| Compound | Symmetry | Case | experiment | Functional | Remark | Result |
|---|---|---|---|---|---|---|
| Na2Pb2S3 | C2/m | - | - | DFT-PBEsol | - | volume 28.3 Å³/atom |
| BaMgAg2 | R-3m | - | - | DFT-HSE06 | - | density of states within about 0.2 eV of the Fermi level 0.463 states/eV per atom; mean Fermi velocity 7.129 10⁵ m/s; shear modulus (Hill average) 15.31 GPa; Young's modulus (Hill average) 39.45 GPa; elastic constant C11 63.37 GPa; elastic constant C12 27.63 GPa |
| Mn2OSe | I-42d | using the Cd2OSe cell parameters | - | DFT (LDA) | - | net magnetic moment 2.50 μB/atom |
| La4Zr4Bi3Pb | I4mm | - | - | DFT-HSE06 | - | calculated band gap 0.00 eV |
| ZrPt2Ag | I4/mmm | - | - | DFT-PBEsol | - | density of states within about 0.2 eV of the Fermi level 0.362 states/eV per atom; mean Fermi velocity 5.709 10⁵ m/s; shear modulus (Hill average) 84.98 GPa; Young's modulus (Hill average) 224.2 GPa; elastic constant C11 271.1 GPa; elastic constant C12 162.6 GPa |
| HfZr4MoN6 | P3m1 | - | - | WC | - | density of states within about 0.4 eV of the Fermi level 0.403 states/eV per atom |
| WNbSi2 | P4mm | - | - | PET-OMAD-S (machine-learned potential) | - | volume 14.6 Å³/atom |
| TaNbAsP | Pc | - | - | DFT-PBEsol | - | volume 16.3 Å³/atom |
| Sr3GeO | Imma | - | - | OFR2 | - | mean electron effective mass 0.14 m_e |
| Rb2LaBiTe2S2 | P2/m | - | - | vdW-DF3-opt1 | - | formation energy -1.25 eV/atom |
| Rb3ClI2 | P-3m1 | - | - | MACE-MPA-0 (machine-learned potential) | - | formation energy -1.76 eV/atom |
| wurtzite GaP | P63mc | at 2 GPa | GaP (P63mc): band gap 2.19 eV (nanostructure, film, 10 K, photoluminescence excitation) | DFT-HSE06 | - | calculated band gap 2.21 eV |
| Y2BiO2 | I4/mmm | - | - | DFT-PBEsol | - | volume 19.7 Å³/atom |
| Ti2MoPd | P4/mmm | - | - | EAM (force field) | - | volume 16.7 Å³/atom |
| Cs2KRbAgAuP2 | P1 | - | - | B1WC | doubtful: it includes the strain energy of another functional's geometry | energy of mixing from Cs2KRbAu2P2 and Cs2KRbAg2P2 in the Pm structure -0.249 meV/atom |
| SrCaMgS3 | C2/c | on the lattice of SrCaMgSe3 | - | DFT-HSE06 | - | calculated smallest direct gap 3.450 eV |